Computed values

When Pb2Nb2O7 [Fd-3m] (-2.4% biaxial strain in the (001) plane) is calculated with HSE06@PBE, the calculated direct gap E$_g$,dir is 2.469 eV.
When In3Ga2P4As [R3m] (-0.75% uniaxial strain along [0001]) is calculated with DFT (PBE), the calculated direct gap E$_g$,dir is 0.337 eV.
When Mg3PAs [Pmm2] (+2% biaxial strain in the (001) plane) is calculated with GW (G₀W₀@PBE), the calculated direct gap E$_g$,dir is 1.921 eV.
We ran optB88-vdW on HgTiCO [#156] and found that its calculated direct gap E$_g$,dir is 1.978 eV.
We ran HSEsol on CdZnO2 [P3m1] (+2.4% biaxial strain in the (0001) plane) and found that its calculated direct gap E$_g$,dir is 1.404 eV.
We ran HSE06@PBE on NaLiO2 [P63/mmc] and found that its calculated direct gap E$_g$,dir is 4.428 eV.
When Pb$_3$ZrO$_5$ [#140] (at 6 GPa) is calculated with PBE0@PBE, the calculated direct gap E$_g$,dir is 3.168 eV.
When a two-dimensional (2D) nanosheet of BiSbTe$_3$ is calculated with DFT (r2SCAN) (remark: doubtful), the calculated direct gap E$_g$,dir is 1.298 eV.
When PbHfS$_3$ [#62] is calculated with HSE06@PBE, the calculated direct gap E$_g$,dir is 2.425 eV.
When HgMg3S3Se [P3m1] is calculated with HSE06@PBE, the calculated direct gap E$_g$,dir is 1.619 eV.
Experimentally, unstrained ZnSe (F-43m) has a band gap of 2.7 eV (bulk). When sphalerite zinc selenide ((110) biaxial strain, ε = -1.5%) is calculated with rSCAN, the calculated direct gap E$_g$,dir is 1.856 eV.
When unstrained PdSeS (alloy, Pbca) is measured, the band gap is 0.65 eV. When PdSeS [#14] ([001] axis strained uniaxially by -0.5%) is calculated with r2SCAN+rVV10 (remark: doubtful: the gap is so narrow that the bands may be crossed or inverted), the calculated direct gap E$_g$,dir is 0.911 eV.